First-principles data

GaIn5P4Sb2 [C222, no. 21] / N12 / volume: 27 Å³ per atom
ZnNi2In [P4/mmm] / SevenNet-0 (machine-learned potential) / lowest optical phonon at the zone centre (negative if imaginary): 76.62 cm⁻¹
NbTa2V [Fm-3m, no. 225], on the lattice of NbVMo2 / DFT-PBEsol / phonon-limited resistivity at 300 K: 14 μΩ cm
ordered PbSe0.5Te0.5 [Pmm2, no. 25], +2.4% uniaxial strain along [010], other dimensions held / MN15-L / computed smallest direct gap: 0.689 eV; vs experiment: unstrained PbSe0.5Te0.5 (alloy, Fm-3m): band gap = 0.3 eV (300 K, optical gap)